First-principles data

## Pd2Cu13 (P-1)
PET-OMat-S (machine-learned potential) results
Voigt–Reuss–Hill shear modulus: 47.02 GPa
VRH-averaged elastic modulus E: 127.3 GPa
Poisson's ratio (Voigt–Reuss–Hill average): 0.354
v_L (polycrystal): 4.727 km s⁻¹
v_t (polycrystal): 2.246 km s⁻¹
Debye temperature from elastic wave velocities: 325.5 K

## Co2NiCu3Sn2 (Pm), +1% uniaxial strain along [001], other dimensions held
DFT-r2SCAN results
DOS near E_F (about ±0.2 eV): 0.540 states/eV per atom
spin polarisation of the electronic states near the Fermi level: -29.23 %
maximum spin magnetic moment on a single atom: 1.623 μ_B

## L12 AgPt3, under uniaxial strain of +1% in the [110] direction
DFT (LDA) results
Fermi-surface average of v_F: 4.152 10⁵ m/s

## PdSi2 (palladium silicide) (No. 139)
PET-MAD-S 1.6 (machine-learned potential) results
remark: doubtful: it relaxed to a cell whose proportions differ from the given one's by over 8%
lowest ω_opt(Γ) (< 0 if imaginary): 150.8 1/cm

## V4AlSn intermetallic (No. 97)
MACE-MPA-0 (machine-learned potential) results
ΔE_f: 0.22 eV/atom

## epsilon-Fe, under uniaxial strain of +3% in the [1-100] direction
DFT-r2SCAN results
average volume per atom: 10.0 Å3/atom
measured: unstrained Fe (Im-3m): volume = 11.73 Å³/atom (diffraction)

## Ta2MoFe (Fm-3m)
MACE-MPA-0 (machine-learned potential) results
bulk elastic modulus: 267 GPa

## WMnFeGa intermetallic (No. 215)
N12 results
ΔE_f: -0.23 eV/atom

## Cs3NaNb4O12 (Im-3m)
DFT-r2SCAN results
remark: doubtful
hole effective mass m_h* harmonically averaged over directions: 1.267 m_0

## LiScPdGe (lithium scandium palladium germanide) (No. 93)
mBEEF results
remark: doubtful: it includes the strain energy of another functional's geometry
ΔE vs. F-43m order: 309.9 meV atom⁻¹

## Ba2BiTaO6 (Pmm2)
DFT-PBEsol results
unit-cell edge length a: 4.050 Å
cell parameter along the b axis: 7.961 Å
c-axis length: 5.386 Å
ρ: 7.273 g/cm3
mean nearest-neighbour distance: 2.124 Å

## Ag2BiGaSe4 (silver bismuth gallium selenide) (No. 1), P1 configuration
DFT-r2SCAN results
ΔE_f: -0.32 eV/atom